First-principles data

PET-OMat-S (machine-learned potential) predicts that Mg2PtSr (#63) has an average volume per atom of 25 Å³/atom.
PET-MAD-S 1.6 (machine-learned potential) predicts that CInLu3 (#221) has an average volume per atom of 21 Å³/atom.
PET-MAD-S 1.6 (machine-learned potential) gives K2O7SrTa2 (#139) an average volume per atom of 14 Å³/atom. In the lab, it shows a volume of 14.42 Å³/atom (diffraction).
MACE-MPA-0 (machine-learned potential) predicts that O4Rb3Tc (#121) (-1% uniaxial strain along [100]) has an average volume per atom of 22 Å³/atom.
PBEsol predicts that AuRh7 (Fm-3m) (+1.2% uniaxial strain along [110]) has an average volume per atom of 14 Å³/atom.
rSCAN gives antiperovskite Ba3SnO (Pm-3m) (+2.4% biaxial strain in the (110) plane) an average volume per atom of 34 Å³/atom. In experiments on unstrained Ba3SnO (Pm-3m), the volume is 32.34 Å³/atom (diffraction).
PET-OMat-S (machine-learned potential) gives La2Ni2O5 (#15) (at 4 GPa) an average volume per atom of 13 Å³/atom.
r²SCAN gives BiIn2LaTe4 (#10) an average volume per atom of 36 Å³/atom.